Computed values

Sc₂Ge₂Se₅ (P3̄m1) / vdW-DF-cx / calculated smallest direct gap: 0.889 eV
Cd4HgZnS6 (Cm) / WC / calculated smallest direct gap: 0.651 eV
rock-salt thallium(I) chloride / DFT (PBEsol) / calculated smallest direct gap: 2.088 eV [experimental value: TlCl (Pm-3m): smallest direct gap = 3.42 eV]
ordered Ba₁.₅Sr₁.₅GeS (P4̄m2) / PBE0 / calculated smallest direct gap: 0.567 eV
zinc metasilicate ilmenite / hybrid DFT (HSE06) / calculated smallest direct gap: 6.098 eV
BeMg₃Hg₃S₇ (R3m), (0001) plane strained biaxially by +1.5%, remaining dimensions unchanged / DFT-LDA / calculated smallest direct gap: 0.491 eV
ZrSSe (C2/m) / GFN1-xTB (tight binding) (remark: doubtful: it relaxed to a cell whose proportions differ from the given one's by over 8%) / calculated smallest direct gap: 0.231 eV
ordered Cd₀.₂₅Zn₀.₇₅O (P3m1), (0001) biaxial strain, ε = -1.5% / HSE06@PBE / calculated smallest direct gap: 1.695 eV [experimental value: Cd0.25Zn0.75O (alloy, P63mc): band gap = 2.46 eV (film, near-band-edge luminescence)]